Calculated properties

Q: What does Boltzmann equation in the hybrid HSE06 give for Ir4Ga8Si (space group Cmce) (temperature: 300)?
A: The Tr(κph)/3 at 300 K at the HSE06 level is 4.5 W/(m K), the smallest principal value of the HSE06 BTE lattice thermal conductivity tensor at 300 K is 4.33 W/(m K), the κph anisotropy ratio (max/min, 300 K, HSE06-BTE) is 1.06, the phonon ⟨Γ/ω⟩ at 300 K (HSE06, BTE) is 1.43 % and the κC/(κP + κC) at 300 K (phonon BTE, HSE06) is 8.65 %.

Q: What does Boltzmann equation in the hybrid HSE06 give for AlCo4LiO8 (space group No. 216) (temperature: 300)?
A: The Tr(κph)/3 at 300 K at the HSE06 level is 77.5 W/(m K), the smallest principal value of the HSE06 BTE lattice thermal conductivity tensor at 300 K is 77.49 W/(m K), the κph anisotropy ratio (max/min, 300 K, HSE06-BTE) is 1.00, the phonon ⟨Γ/ω⟩ at 300 K (HSE06, BTE) is 0.26 % and the κC/(κP + κC) at 300 K (phonon BTE, HSE06) is 0.53 %.

Q: What does Boltzmann equation in the hybrid HSE06 give for V2MgK2O7 (space group No. 113) (temperature: 300)?
A: The Tr(κph)/3 at 300 K at the HSE06 level is 1.18 W/(m K), the smallest principal value of the HSE06 BTE lattice thermal conductivity tensor at 300 K is 0.58 W/(m K), the κph anisotropy ratio (max/min, 300 K, HSE06-BTE) is 2.57, the phonon ⟨Γ/ω⟩ at 300 K (HSE06, BTE) is 5.98 % and the κC/(κP + κC) at 300 K (phonon BTE, HSE06) is 39.61 %.

Q: What does Boltzmann equation in the hybrid HSE06 give for BeCuO2 (space group No. 131) (temperature: 300) (remark: without scattering by spins)?
A: The Tr(κph)/3 at 300 K at the HSE06 level is 70.8 W/(m K), the smallest principal value of the HSE06 BTE lattice thermal conductivity tensor at 300 K is 43.98 W/(m K) and the κph anisotropy ratio (max/min, 300 K, HSE06-BTE) is 1.91.

Q: What does Boltzmann equation in the hybrid HSE06 give for AlSbO4 (space group No. 65) (temperature: 300)?
A: The Tr(κph)/3 at 300 K at the HSE06 level is 44.2 W/(m K), the smallest principal value of the HSE06 BTE lattice thermal conductivity tensor at 300 K is 26.90 W/(m K), the κph anisotropy ratio (max/min, 300 K, HSE06-BTE) is 2.17, the phonon ⟨Γ/ω⟩ at 300 K (HSE06, BTE) is 0.79 % and the κC/(κP + κC) at 300 K (phonon BTE, HSE06) is 0.62 %.

Q: What does Boltzmann equation in the hybrid HSE06 give for GaLa3O6 (space group No. 36) (temperature: 300)?
A: The Tr(κph)/3 at 300 K at the HSE06 level is 2.69 W/(m K), the smallest principal value of the HSE06 BTE lattice thermal conductivity tensor at 300 K is 2.09 W/(m K), the κph anisotropy ratio (max/min, 300 K, HSE06-BTE) is 1.60, the phonon ⟨Γ/ω⟩ at 300 K (HSE06, BTE) is 2.80 % and the κC/(κP + κC) at 300 K (phonon BTE, HSE06) is 14.26 %.

Q: What does Boltzmann equation in the hybrid HSE06 give for 2H-GeSi (temperature: 300)?
A: The Tr(κph)/3 at 300 K at the HSE06 level is 112.9 W/(m K), the smallest principal value of the HSE06 BTE lattice thermal conductivity tensor at 300 K is 101.52 W/(m K), the κph anisotropy ratio (max/min, 300 K, HSE06-BTE) is 1.17, the phonon ⟨Γ/ω⟩ at 300 K (HSE06, BTE) is 0.15 % and the κC/(κP + κC) at 300 K (phonon BTE, HSE06) is 0.03 %.

Task: estimate the Boltzmann equation in the hybrid HSE06 result for fluorite CeO2 (temperature: 300).
Answer: Tr(κph)/3 at 300 K at the HSE06 level 13.4 W/(m K), smallest principal value of the HSE06 BTE lattice thermal conductivity tensor at 300 K 13.37 W/(m K), κph anisotropy ratio (max/min, 300 K, HSE06-BTE) 1.00, phonon ⟨Γ/ω⟩ at 300 K (HSE06, BTE) 2.40 % and κC/(κP + κC) at 300 K (phonon BTE, HSE06) 4.19 %
In experiments on CeO2 (Fm-3m), the thermal conductivity is 12 W/(m K) (300 K, technical insulator ceramic, not fully dense).

Task: estimate the Boltzmann equation in the hybrid HSE06 result for CuCsO (space group No. 139) (temperature: 300).
Answer: Tr(κph)/3 at 300 K at the HSE06 level 0.87 W/(m K), smallest principal value of the HSE06 BTE lattice thermal conductivity tensor at 300 K 0.86 W/(m K), κph anisotropy ratio (max/min, 300 K, HSE06-BTE) 1.02, phonon ⟨Γ/ω⟩ at 300 K (HSE06, BTE) 4.55 % and κC/(κP + κC) at 300 K (phonon BTE, HSE06) 17.26 %

Q: What does Boltzmann equation in the hybrid HSE06 give for Hf3La4O12 (space group No. 148) (temperature: 300)?
A: The Tr(κph)/3 at 300 K at the HSE06 level is 2.64 W/(m K), the smallest principal value of the HSE06 BTE lattice thermal conductivity tensor at 300 K is 2.09 W/(m K), the κph anisotropy ratio (max/min, 300 K, HSE06-BTE) is 1.39, the mean phonon Γ/ω (HSE06, 300 K) is 3.2 % and the κC/(κP + κC) at 300 K (phonon BTE, HSE06) is 22.23 %.

Q: What does Boltzmann equation in the hybrid HSE06 give for Hf3Y2N6 (space group No. 12) (temperature: 300)?
A: The Tr(κph)/3 at 300 K at the HSE06 level is 3.98 W/(m K), the smallest principal value of the HSE06 BTE lattice thermal conductivity tensor at 300 K is 3.46 W/(m K), the κph anisotropy ratio (max/min, 300 K, HSE06-BTE) is 1.39, the mean phonon Γ/ω (HSE06, 300 K) is 3.0 % and the κC/(κP + κC) at 300 K (phonon BTE, HSE06) is 10.53 %.

Q: What does Boltzmann equation in the hybrid HSE06 give for CuRhO2 (space group P63/mmc) (temperature: 300)?
A: The Tr(κph)/3 at 300 K at the HSE06 level is 118.5 W/(m K), the smallest principal value of the HSE06 BTE lattice thermal conductivity tensor at 300 K is 114.18 W/(m K), the κph anisotropy ratio (max/min, 300 K, HSE06-BTE) is 1.06, the phonon ⟨Γ/ω⟩ at 300 K (HSE06, BTE) is 0.30 % and the κC/(κP + κC) at 300 K (phonon BTE, HSE06) is 0.00 %.

Task: estimate the Boltzmann equation in the hybrid HSE06 result for Ni(BrO3)2 (space group P21) (temperature: 300) (remark: without scattering by spins).
Answer: Tr(κph)/3 at 300 K at the HSE06 level 1.03 W/(m K), smallest principal value of the HSE06 BTE lattice thermal conductivity tensor at 300 K 0.57 W/(m K) and κph anisotropy ratio (max/min, 300 K, HSE06-BTE) 2.47

Q: What does Boltzmann equation in the hybrid HSE06 give for YScO2Se (space group P3m1) (temperature: 300)?
A: The Tr(κph)/3 at 300 K at the HSE06 level is 6.5 W/(m K), the smallest principal value of the HSE06 BTE lattice thermal conductivity tensor at 300 K is 6.43 W/(m K), the κph anisotropy ratio (max/min, 300 K, HSE06-BTE) is 1.04, the phonon ⟨Γ/ω⟩ at 300 K (HSE06, BTE) is 2.75 % and the κC/(κP + κC) at 300 K (phonon BTE, HSE06) is 2.98 %.

Task: estimate the Boltzmann equation in the hybrid HSE06 result for rock-salt NiO (temperature: 300) (remark: without scattering by spins).
Answer: Tr(κph)/3 at 300 K at the HSE06 level 40.2 W/(m K), smallest principal value of the HSE06 BTE lattice thermal conductivity tensor at 300 K 40.22 W/(m K) and κph anisotropy ratio (max/min, 300 K, HSE06-BTE) 1.00
As measured, NiO (Fm-3m) has a thermal conductivity of 0.4 W/(cm K) (273 K).

Task: estimate the Boltzmann equation in the hybrid HSE06 result for MgYLiF6 (space group No. 149) (temperature: 300).
Answer: Tr(κph)/3 at 300 K at the HSE06 level 4.1 W/(m K), smallest principal value of the HSE06 BTE lattice thermal conductivity tensor at 300 K 3.66 W/(m K), κph anisotropy ratio (max/min, 300 K, HSE06-BTE) 1.36, phonon ⟨Γ/ω⟩ at 300 K (HSE06, BTE) 4.00 % and κC/(κP + κC) at 300 K (phonon BTE, HSE06) 11.00 %

Q: What does Boltzmann equation in the hybrid HSE06 give for Mg2BeTa6O11 (space group P3m1) (temperature: 300)?
A: The Tr(κph)/3 at 300 K at the HSE06 level is 5.7 W/(m K), the smallest principal value of the HSE06 BTE lattice thermal conductivity tensor at 300 K is 4.81 W/(m K), the κph anisotropy ratio (max/min, 300 K, HSE06-BTE) is 1.27, the phonon ⟨Γ/ω⟩ at 300 K (HSE06, BTE) is 1.98 % and the κC/(κP + κC) at 300 K (phonon BTE, HSE06) is 4.91 %.

Task: estimate the Boltzmann equation in the hybrid HSE06 result for VMg4O5 (space group No. 139) (temperature: 300) (remark: without scattering by spins).
Answer: Tr(κph)/3 at 300 K at the HSE06 level 30.5 W/(m K), smallest principal value of the HSE06 BTE lattice thermal conductivity tensor at 300 K 22.73 W/(m K) and κph anisotropy ratio (max/min, 300 K, HSE06-BTE) 1.51

Q: What does Boltzmann equation in the hybrid HSE06 give for zinc-blende GaP (space group No. 216) (temperature: 300)?
A: The Tr(κph)/3 at 300 K at the HSE06 level is 106.8 W/(m K), the smallest principal value of the HSE06 BTE lattice thermal conductivity tensor at 300 K is 106.84 W/(m K), the κph anisotropy ratio (max/min, 300 K, HSE06-BTE) is 1.00, the phonon ⟨Γ/ω⟩ at 300 K (HSE06, BTE) is 0.56 % and the κC/(κP + κC) at 300 K (phonon BTE, HSE06) is 0.38 %.
As measured, it has a thermal conductivity of 100 W/(m K) (300 K).

Task: estimate the Boltzmann equation in the hybrid HSE06 result for K5CuO4 (space group No. 9) (temperature: 300).
Answer: Tr(κph)/3 at 300 K at the HSE06 level 0.96 W/(m K), smallest principal value of the HSE06 BTE lattice thermal conductivity tensor at 300 K 0.78 W/(m K), κph anisotropy ratio (max/min, 300 K, HSE06-BTE) 1.58, phonon ⟨Γ/ω⟩ at 300 K (HSE06, BTE) 6.42 % and κC/(κP + κC) at 300 K (phonon BTE, HSE06) 45.29 %

Q: What does Boltzmann equation in the hybrid HSE06 give for Ga3ZnKP4 (space group No. 160) (temperature: 300)?
A: The Tr(κph)/3 at 300 K at the HSE06 level is 9.3 W/(m K), the smallest principal value of the HSE06 BTE lattice thermal conductivity tensor at 300 K is 1.81 W/(m K), the κph anisotropy ratio (max/min, 300 K, HSE06-BTE) is 7.22, the phonon ⟨Γ/ω⟩ at 300 K (HSE06, BTE) is 0.92 % and the κC/(κP + κC) at 300 K (phonon BTE, HSE06) is 1.07 %.

Task: estimate the Boltzmann equation in the hybrid HSE06 result for Sn2ZrO6 (space group No. 136) (temperature: 300).
Answer: Tr(κph)/3 at 300 K at the HSE06 level 26.3 W/(m K), smallest principal value of the HSE06 BTE lattice thermal conductivity tensor at 300 K 24.00 W/(m K), κph anisotropy ratio (max/min, 300 K, HSE06-BTE) 1.29, phonon ⟨Γ/ω⟩ at 300 K (HSE06, BTE) 1.10 % and κC/(κP + κC) at 300 K (phonon BTE, HSE06) 2.00 %

Task: estimate the Boltzmann equation in the hybrid HSE06 result for ilmenite-type SnMgO3 (space group No. 148) (temperature: 300).
Answer: Tr(κph)/3 at 300 K at the HSE06 level 13.1 W/(m K), smallest principal value of the HSE06 BTE lattice thermal conductivity tensor at 300 K 12.43 W/(m K), κph anisotropy ratio (max/min, 300 K, HSE06-BTE) 1.08, phonon ⟨Γ/ω⟩ at 300 K (HSE06, BTE) 1.35 % and κC/(κP + κC) at 300 K (phonon BTE, HSE06) 2.28 %
Experimentally, SnMgO3 (phase not stated) has a thermal conductivity of 0.0808 W/(cm K), or 8.08 W/(m K) (321.7 K, bulk density 5.18 g/cm3, water absorption 0.26%).

Q: What does Boltzmann equation in the hybrid HSE06 give for CsTaO3 (space group R-3) (temperature: 300)?
A: The Tr(κph)/3 at 300 K at the HSE06 level is 1.9 W/(m K), the smallest principal value of the HSE06 BTE lattice thermal conductivity tensor at 300 K is 0.62 W/(m K), the κph anisotropy ratio (max/min, 300 K, HSE06-BTE) is 4.08, the phonon ⟨Γ/ω⟩ at 300 K (HSE06, BTE) is 4.18 % and the κC/(κP + κC) at 300 K (phonon BTE, HSE06) is 13.85 %.

Task: estimate the Boltzmann equation in the hybrid HSE06 result for K2ZnV2O7 (space group P-421m) (temperature: 300).
Answer: Tr(κph)/3 at 300 K at the HSE06 level 0.93 W/(m K), smallest principal value of the HSE06 BTE lattice thermal conductivity tensor at 300 K 0.59 W/(m K), κph anisotropy ratio (max/min, 300 K, HSE06-BTE) 1.89, phonon ⟨Γ/ω⟩ at 300 K (HSE06, BTE) 5.96 % and κC/(κP + κC) at 300 K (phonon BTE, HSE06) 39.66 %

Task: estimate the Boltzmann equation in the hybrid HSE06 result for chalcopyrite BeSiN2 (space group No. 122) (temperature: 300).
Answer: Tr(κph)/3 at 300 K at the HSE06 level 190.0 W/(m K), smallest principal value of the HSE06 BTE lattice thermal conductivity tensor at 300 K 175.97 W/(m K), κph anisotropy ratio (max/min, 300 K, HSE06-BTE) 1.23, phonon ⟨Γ/ω⟩ at 300 K (HSE06, BTE) 0.14 % and κC/(κP + κC) at 300 K (phonon BTE, HSE06) 0.38 %

Q: What does Boltzmann equation in the hybrid HSE06 give for TaLiO2 (space group No. 194) (temperature: 300)?
A: The Tr(κph)/3 at 300 K at the HSE06 level is 23.2 W/(m K), the phonon ⟨Γ/ω⟩ at 300 K (HSE06, BTE) is 2.10 % and the κC/(κP + κC) at 300 K (phonon BTE, HSE06) is 0.52 %.

Task: estimate the Boltzmann equation in the hybrid HSE06 result for AlLaTeO6 (space group No. 149) (temperature: 300).
Answer: Tr(κph)/3 at 300 K at the HSE06 level 8.5 W/(m K), smallest principal value of the HSE06 BTE lattice thermal conductivity tensor at 300 K 7.39 W/(m K), κph anisotropy ratio (max/min, 300 K, HSE06-BTE) 1.22, phonon ⟨Γ/ω⟩ at 300 K (HSE06, BTE) 1.10 % and κC/(κP + κC) at 300 K (phonon BTE, HSE06) 2.00 %

Q: What does Boltzmann equation in the hybrid HSE06 give for Mg2ZnF6 (space group P42/mnm) (temperature: 300)?
A: The Tr(κph)/3 at 300 K at the HSE06 level is 8.4 W/(m K), the smallest principal value of the HSE06 BTE lattice thermal conductivity tensor at 300 K is 7.97 W/(m K), the κph anisotropy ratio (max/min, 300 K, HSE06-BTE) is 1.17, the phonon ⟨Γ/ω⟩ at 300 K (HSE06, BTE) is 1.96 % and the κC/(κP + κC) at 300 K (phonon BTE, HSE06) is 8.39 %.

Q: What does Boltzmann equation in the hybrid HSE06 give for ZnMgTe2 (space group No. 33) (temperature: 300)?
A: The Tr(κph)/3 at 300 K at the HSE06 level is 10.3 W/(m K), the smallest principal value of the HSE06 BTE lattice thermal conductivity tensor at 300 K is 9.55 W/(m K), the κph anisotropy ratio (max/min, 300 K, HSE06-BTE) is 1.20, the phonon ⟨Γ/ω⟩ at 300 K (HSE06, BTE) is 1.00 % and the κC/(κP + κC) at 300 K (phonon BTE, HSE06) is 1.05 %.

Q: What does Boltzmann equation in the hybrid HSE06 give for TaAlMg2O6 (space group No. 146) (temperature: 300)?
A: The Tr(κph)/3 at 300 K at the HSE06 level is 7.6 W/(m K), the smallest principal value of the HSE06 BTE lattice thermal conductivity tensor at 300 K is 6.95 W/(m K), the κph anisotropy ratio (max/min, 300 K, HSE06-BTE) is 1.15, the phonon ⟨Γ/ω⟩ at 300 K (HSE06, BTE) is 1.83 % and the κC/(κP + κC) at 300 K (phonon BTE, HSE06) is 5.00 %.

Task: estimate the Boltzmann equation in the hybrid HSE06 result for GaZn2CuS4 (space group No. 121) (temperature: 300).
Answer: Tr(κph)/3 at 300 K at the HSE06 level 14.7 W/(m K), smallest principal value of the HSE06 BTE lattice thermal conductivity tensor at 300 K 14.38 W/(m K), κph anisotropy ratio (max/min, 300 K, HSE06-BTE) 1.07, phonon ⟨Γ/ω⟩ at 300 K (HSE06, BTE) 2.59 % and κC/(κP + κC) at 300 K (phonon BTE, HSE06) 1.50 %